{"formula": "orthorhombic Bi2Ga4O9", "sg": "Pbam", "xc": "G0W0 with the Bethe-Salpeter equation (from r2SCAN)", "calculated optical energy gap from BSE on top of G0W0 [eV]": 4.52, "lowest direct excitonic transition energy from G₀W₀ and the Bethe–Salpeter equation [eV]": 4.55, "calculated exciton binding energy included in the optical gap [eV]": 0.42, "experiment": "band gap = 2.75 eV (powder)"}
{"formula": "smithite (AgAsS2)", "sg": "C2/c", "xc": "r²SCAN", "cell volume per atom [Å3/atom]": 21.5, "experiment": "volume = 20.81 Å³/atom (diffraction)"}
{"formula": "orthorhombic Hf2TiO6", "sg": "Pbcn", "case": "element: O", "xc": "r2SCAN, initial state alone", "mean initial-state EB(O 1s) [eV]": 526.21, "largest initial-state O 1s core-level shift between any two sites [eV]": 0.14}
{"formula": "tetragonal Hf4TaN4", "sg": "I4/m", "xc": "r2SCAN+rVV10", "ωp,mid/ωp,max (principal values)": 1, "solar absorptance of a flat surface [%]": 40, "daylight transmittance at a film thickness of 10 nm [%]": 24, "quasi-static Q_LSPR (−ε1/ε2) at 633 nm": 0.13, "power reflection coefficient at 633 nm [%]": 60, "ΔR between polarizations at 633 nm [points]": 21}
{"formula": "Cu3TiS4", "sg": "P-43m", "xc": "r²SCAN", "cell volume per atom [Å3/atom]": 20.2}
{"formula": "tetragonal MoO(PO4)", "sg": "P4/n", "xc": "r2SCAN+rVV10", "remark": "without scattering by spins", "r2SCAN phonon thermal conductivity in the a direction at 300 K from Boltzmann transport theory [W/m·K]": 13.06, "phonon thermal conductivity along b at 300 K from r²SCAN Boltzmann transport calculations [W/m·K]": 13.06, "c-axis phonon thermal conductivity κph at T = 300 K (Boltzmann transport equation, r²SCAN meta-GGA) [W/m·K]": 5.64, "κL (avg., isotopically pure, 300 K, r2SCAN-BTE) [W/m·K]": 10.76, "highest directional κL at 300 K (r2SCAN+vdW) [W/m·K]": 13.1}
{"formula": "rhombohedral Sr6ScAl(BO3)6", "sg": "R-3", "xc": "HSE", "calculated electronic band gap [eV]": 6.90}
{"formula": "tetragonal Mg3HgTe4", "sg": "I-42m", "case": "(001)-oriented surface", "xc": "r2SCAN+rVV10", "E_surf [J m⁻²]": 0.43}
{"formula": "cubic Hf3Ga3C", "sg": "Fd-3m", "xc": "r²SCAN", "cell volume per atom [Å3/atom]": 16.1}
{"formula": "zircon-type ScVO4", "sg": "I41/amd", "xc": "HSE06+D3", "magnetic moment per atom [Bohr magnetons per atom]": 0.00}
{"formula": "monoclinic Dy2MnTcO6", "sg": "P21/c", "xc": "r2SCAN+U", "remark": "4f moments left out", "maximum local magnetic moment [μB]": 4.12, "saturation magnetisation μ_0M_s [T]": 0.20, "magnetic energy difference ΔE = E_other − EFM (lowest-energy other order) [meV per magnetic atom]": -101}
{"formula": "Ba2SbBr", "sg": "R-3m", "xc": "r2SCAN+rVV10", "calculated density [g/cm3]": 4.76, "decomposition energy ΔEd (compound minus competing phases) [meV per atom]": 28, "atomisation energy per atom [eV per atom]": 3.98}
{"formula": "orthorhombic Co2TeSeBr2", "sg": "Pmm2", "xc": "r2SCAN+rVV10", "B0 [GPa]": 36}
{"formula": "hexagonal SrAuAs", "sg": "P63/mmc", "xc": "r2SCAN, from the Fermi surface", "mean plasma energy ħω_p [eV]": 1.25}
{"formula": "rhombohedral Li4Sn", "sg": "R-3m", "xc": "r²SCAN", "magnetic moment per atom [Bohr magnetons per atom]": 0.00}
{"formula": "YZr2Sn", "sg": "Cmcm", "xc": "r2SCAN, for the best-conducting or the mean polarisation", "remark": "above a zero of ε1 at 0.44 eV that is too damped to count", "energy of the first plasmon for the polarisation of highest conductivity or averaged over polarisations [eV]": 14.97}
{"formula": "Hf3SiN", "sg": "Cmcm", "xc": "r²SCAN", "G [GPa]": 111, "elastic modulus [GPa]": 277}
{"formula": "tetragonal Ga2SnTe", "sg": "I-42d", "xc": "r²SCAN", "high-frequency dielectric constant ε∞ (r2SCAN)": 16.35}
{"formula": "rhombohedral CoCO3", "sg": "R-3c", "xc": "r²SCAN", "B0 [GPa]": 136, "experiment": "bulk modulus = 125 GPa (calcite structure, powder, 300 K, high-pressure energy-dispersive XRD)"}
{"formula": "Al2GeO5", "sg": "Pnnm", "xc": "HSE", "calculated electronic band gap [eV]": 5.70}
{"formula": "monoclinic Cu2ZnSiTe2S2", "sg": "C2", "case": "(30-1)-oriented surface", "xc": "r2SCAN+rVV10", "E_surf [J m⁻²]": 0.57}
{"formula": "BiNi2O4", "sg": "Fd-3m", "xc": "r²SCAN", "remark": "the magnetic order is undecided", "magnetic moment per atom [Bohr magnetons per atom]": 0.44}
{"formula": "hexagonal Li3Sb", "sg": "P63/mmc", "xc": "r²SCAN", "formation enthalpy [eV per atom]": -0.74}
{"formula": "trigonal Mg2CdO3", "sg": "P-3m1", "xc": "r2SCAN+rVV10", "vertical energy gap from the conduction band edge to the next band up [eV]": 4.14, "minimum VB1–VB2 splitting over states near the VBM [eV]": 0.00, "smallest principal effective mass of holes [mₑ]": 1.21, "largest principal effective mass of holes [mₑ]": 2.73, "magnitude of the exchange splitting of the valence band edge [eV]": 0.00, "energy separation to the next band at the valence band maximum [eV]": 0.00}